Compound & Space group & Case & lab value & Theory & Volume per atom [Å3/atom] \\
\hline
yttrium orthovanadate (YVO4) & I41/amd & uniaxially strained by +1.5% along [001] & unstrained YVO4 (I41/amd): volume = 13.28 Å³/atom (diffraction) & PET-OMAD-S (machine-learned potential) & 13 \\
Cd4S5Se3Zn4 & P3m1 & - & - & DFT-PBEsol & 23 \\